Calculated properties

Task: estimate the rev-vdW-DF2 result for SnHf2S4Te2 (P3m1).
Answer: volume 25 Å³/atom

Task: estimate the DFT (r2SCAN) result for K2Au2ZrTe4 (potassium gold zirconium telluride) (P2) (C222 order with 50% unlike pairs).
Answer: energy relative to the C222 order with 100% unlike pairs 85.37 meV/atom

Task: estimate the HSEsol result for Zr5SSe9 (P3m1) (-2% biaxial strain in the (0001) plane).
Answer: computed band gap 0.6 eV

Task: estimate the DFT-PBEsol result for Sr2PbS3 (Immm).
Answer: mean electron effective mass 0.26 m_e

Task: estimate the DFT-PBEsol result for CoNi3Ge2 (cobalt nickel germanide) (P3m1).
Answer: density of states within about 0.4 eV of the Fermi level 0.688 states/eV per atom

Task: estimate the DFT (LDA) result for UFeS3 (uranium iron sulfide) (Cmcm) (+1.6% uniaxial strain along [001]).
Answer: density of states within about 0.2 eV of the Fermi level 1.399 states/eV per atom, spin polarisation near the Fermi level 85.84 %, largest spin moment on one atom 1.572 μB, energy relative to the unstrained cell 1.594 meV/atom and uniaxial stress, positive in tension 1.925 GPa

Q: What does hybrid DFT (HSE06) give for PbCa3S4 (Cmmm)?
A: The volume is 24 Å³/atom.

Q: What does PET-OMat-S (machine-learned potential) give for PtBaTeS6 (P-31c)?
A: The volume is 27 Å³/atom.

Q: What does hybrid DFT (HSE06) give for La5AgSe8 (lanthanum silver selenide) (I-4)?
A: The formation energy is -2.1 eV/atom.

Task: estimate the HLE17 result for Ba5N2SeS (Cm) (on the lattice of Sr5N2SeS) (remark: doubtful).
Answer: hole mass (harmonic mean over directions) 1.595 m_e

Task: estimate the AM05 result for intermetallic Pt2CuAl (P2/m) (-1% uniaxial strain along [001]).
Answer: density of states within about 0.2 eV of the Fermi level 0.497 states/eV per atom and mean Fermi velocity 4.951 10⁵ m/s

Q: What does LAK give for iron digermanide (I4/mcm) (+1.5% uniaxial strain along [001])?
A: The volume is 16 Å³/atom.

Task: estimate the hybrid DFT (HSE06) result for intermetallic RuIn2 (I4/mcm) (on the lattice of RuSn2).
Answer: computed band gap 0.0 eV

Task: estimate the hybrid DFT (HSE06) result for intermetallic NbAg2 (Immm).
Answer: density of states within about 0.2 eV of the Fermi level 0.294 states/eV per atom

Task: estimate the hybrid DFT (HSE06) result for intermetallic HgSnBi (I4mm) (remark: doubtful: it includes the strain energy of another functional's geometry).
Answer: formation energy 0.1 eV/atom

In experiments on Bi2Sr2O2Se3 (P21/c) at ambient pressure, the volume is 24.33 Å³/atom (295 K, diffraction).
Q: What does DFT (r2SCAN) give for Bi2Sr2O2Se3 (C2/m) (at 4 GPa)?
A: The volume is 23 Å³/atom.

Task: estimate the AM05 result for hafnium lead carbide (P63/mmc).
Answer: density of states within about 0.2 eV of the Fermi level 0.381 states/eV per atom

Task: estimate the DFT-PBEsol result for NaAg3HfS4 (sodium silver hafnium sulfide) (P-43m).
Answer: shear modulus (Hill average) 14.02 GPa, Young's modulus (Hill average) 37.60 GPa, elastic constant C11 70.48 GPa, elastic constant C12 23.85 GPa and elastic constant C44 9.85 GPa

Task: estimate the OFR2 result for C3H5ClN2Se (P21/c).
Answer: mean electron effective mass 2.47 m_e

Task: estimate the hybrid DFT (HSE06) result for Pb4Sn3Se7 (lead tin selenide) (R3m).
Answer: computed band gap 0.3 eV

Q: What does GW (G₀W₀@r2SCAN) give for La2TaNbO8 (lanthanum tantalum niobium oxide) (P2)?
A: The computed band gap is 5.4 eV.

Q: What does MS1 give for Hf2ZrVN4 (hafnium zirconium vanadium nitride) (Pmmm) (on the lattice of Hf2ZrTiN4)?
A: The net magnetic moment is 0.3 μB/atom.

Task: estimate the hybrid DFT (HSE06) result for Ge4SnO5 (I4).
Answer: computed smallest direct gap 1.548 eV

Q: What does GW (G₀W₀@PBE) give for C8H8N2O2 (C2/c) (at 4.5 GPa)?
A: The computed smallest direct gap is 3.889 eV.